Computed values

At the DFT-r2SCAN level, YZr9O20 [P1] shows a calculated Kane energy at the minimum direct band gap of 0.02 eV.

According to DFT-HSE06, BeGa2O4 (beryllium gallium oxide) [Pnma] has a κph at 300 K along the most thermally conductive direction, from the BTE at the HSE06 level of 13.41 W/m·K.

At the HSE06+D3 level, ordered CdGe0.5Si0.5As2 [I-4] shows a calculated energy gap of 1.2 eV.

At the DFT-r2SCAN level, Cs4GaAlSb4 [Pnma] shows a net magnetization of 0.0 μ_B/atom.

According to DFT-HSE06, BeAl2GeN4 [Pmn21] has a net magnetization of 0.0 μ_B/atom.

At the r²SCAN+U level, ordered Hf0.5Ti0.5O2 [I41/amd] shows a formation energy from the elements of -3.5 eV/atom. In the lab, HfTiO4 (orthorhombic alpha-PbO2 type, disordered, Pbcn) shows a formation enthalpy of -2034 kJ/mol (powder, 298 K, oxide-melt solution calorimetry with tabulated oxide enthalpies).

According to DFT-PBEsol, Sc6O5 (scandium oxide) [C2/m] has a theoretical density of 4.47 g/cm³, an energy relative to the most stable decomposition products of -3 meV per atom and a density of states at the Fermi level of 0.44 per eV per atom.

According to r²SCAN, Reuss's bound at 300 K, Sc6Ni18Ge11 (scandium nickel germanide) [Immm] has a Reuss bulk modulus KR at 300 K (r2SCAN) of 153.2 GPa.

According to r²SCAN+U with independent particles and r²SCAN+U's gap, where absorption reaches 1 per μm, Ti3O5 (titanium oxide) [Cmcm] (remark: by direct transitions alone, 0.04 eV above the indirect gap) has a photon energy at which the absorption coefficient reaches 1 μm⁻¹ of 0.74 eV.

According to G0W0@r²SCAN, Ag2Te5 (silver telluride) [R-3m] (start: r²SCAN) has a G0W0 electron lifetime at 2 eV of 3.0 fs, a mean free path for inelastic scattering of 2 eV electrons at the G0W0 level of 1.2 nm, a G0W0 quasiparticle lifetime of holes 2 eV below the Fermi level of 5.3 fs, a hole IMFP at 2 eV (G0W0) of 4.1 nm and a mean free path for inelastic scattering of 5 eV electrons at the G0W0 level of 1.6 nm.

At the r²SCAN+rVV10 level, TlYTe4 (thallium yttrium telluride) [P4/nmm] shows a shear modulus G of 18 GPa and a tensile modulus of 49 GPa.

At the r²SCAN, of the electrons alone, at long wavelengths level, KNa2Pb3Mg3In3Se12 [Imma] shows an index of refraction (n) of 3.438 and an optical birefringence of 0.314.

According to DFT-r2SCAN, the (10-10) surface of Rh3PbSn2 [P-62m] has a work function Φ of 4.0 eV.

According to r²SCAN+U, Cu5Pt4O9 [I-42m] has a theoretical density of 9.74 g/cm³ and an energy relative to the most stable decomposition products of 25 meV per atom.

According to r²SCAN, from the Fermi surface, MnAg2 [Immm] has a mean plasma energy ħω_p of 7.15 eV.

According to DFT-PBEsol, the (31-1) facet of Ti3VN3 (titanium vanadium nitride) [Cm] has an E_surf of 1.8 J/m².